According to HSE, tetragonal Nb3Fe2Ni (No. 139) (remark: doubtful) has an atomic volume of 15 Å³ per atom.
At the r2SCAN+D3(BJ)-ATM level, trigonal Zr2TiS2Se4 (No. 156) (+1% biaxial strain in the (0001) plane) shows an atomic volume of 24 Å³ per atom.
At the r²SCAN level, tetragonal yttrium niobate (No. 115) shows an atomic volume of 11 Å³ per atom. When YNbO4 (C2/c) is measured, the volume is 12.22 Å³/atom (diffraction).
At the LDA level, cubic hafnium dodecaboride (No. 225) shows an atomic volume of 7 Å³ per atom.